First-principles data

At the LDA+U level, K<sub>4</sub>ZnNiSe<sub>4</sub> (C2/m, No. 12) (remark: doubtful: the gap is so narrow that the bands may be inverted) shows an electron effective mass of 0.69 m0.
In experiments on Pd2Si (P-62m), the volume is 13.94 Å³/atom (diffraction). At the r2SCAN+rVV10 level, Pd2Si (P-62m) shows a mean atomic volume of 14.0 A^3/atom.
At the HSE level, Sr<sub>2</sub>Ca<sub>4</sub>TeSe<sub>5</sub> (C2, No. 5) shows a calculated E<sub>gap</sub> of 2.82 eV.
At the MACE-MPA-0 (machine-learned potential) level, Mg2ScCu3 (P4/mmm) shows a minimum optical phonon frequency ω<sub>min</sub> at the Γ point (imaginary modes negative) of 93.05 cm-1.
At the PET-OMat-S (machine-learned potential) level, MgZn<sub>3</sub>Ge<sub>4</sub>As<sub>8</sub> (P1, No. 1) (at the lattice parameters of MgZn<sub>3</sub>Si<sub>4</sub>As<sub>8</sub>) (remark: without LO-TO splitting) shows a highest-frequency Γ mode without LO–TO splitting of 327 cm-1.
At the HSE level, ordered Mg<sub>0.5</sub>Hg<sub>0.5</sub>S (P-4m2, No. 115) shows a calculated E<sub>g</sub>^dir of 1.975 eV.
According to mBEEF, Mg5S4Te (I-4m2) (+2.25% biaxial strain in the (001) plane, other dimensions held) has a calculated E<sub>gap</sub> of 2.66 eV.
At the PET-OMat-S (machine-learned potential) level, Mo2Pb3Sb (Fmm2) shows a formation enthalpy of 0.33 eV atom⁻¹.
At the optPBE-vdW level, La<sub>3</sub>LuAg<sub>4</sub>O<sub>4</sub> (I4mm, No. 107) shows a mean atomic volume of 20.7 A^3/atom.
According to HSE06+D3(BJ), Y<sub>2</sub>In<sub>2</sub>Se<sub>3</sub>S<sub>3</sub> (Cm, No. 8) has an ω<sub>max</sub>(Γ) of the simulation cell of 369.4 cm-1 and an enthalpy of mixing ΔH<sub>mix</sub> from the P3m1 end members YInSe<sub>3</sub> and YInS<sub>3</sub> of 3.936 meV atom⁻¹.
At the GGA-PBEsol level, Cu<sub>2</sub>ZnI<sub>3</sub>Cl (Cm, No. 8) shows a longitudinal wave velocity of the polycrystalline aggregate of 3.008 km/s, a transverse sound velocity v<sub>t</sub> of the polycrystalline aggregate of 1.602 km/s and a Debye temperature from elastic wave velocities of 175.9 K.
At the HISS level, Sc<sub>5</sub>Co<sub>4</sub>Ni (P4/mmm, No. 123) (+2.4% [100] uniaxial strain, lateral dimensions fixed) shows a DOS near E<sub>F</sub> (about ±0.2 eV) of 0.320 states/eV per atom, a spin polarization around the Fermi energy of 17.96 % and a largest single-site spin moment (m<sub>max</sub>) of 1.593 Bohr magnetons.
At the BEEF-vdW level, NbNi<sub>6</sub>Ga (P4/mmm, No. 123) shows a DOS near E<sub>F</sub> (about ±0.2 eV) of 0.234 states/eV per atom.
At the PET-OMAD-S (machine-learned potential) level, CdHg2TeSSe (P21) shows a compression modulus of 49 GPa.
According to r²SCAN, K<sub>2</sub>GaYO<sub>4</sub> (P2/m, No. 10) has an electron effective mass of 0.35 m0.
According to rVV10, NbSnS2Se2 (P-6m2) (remark: doubtful: the cell is unstable against strain in DFT) has a stiffness matrix element C11 of 122.7 GPa, a stiffness matrix element C12 of 43.06 GPa, a stiffness matrix element C13 of 19.06 GPa, a stiffness matrix element C33 of 54.46 GPa and a stiffness matrix element C44 of -103.7 GPa.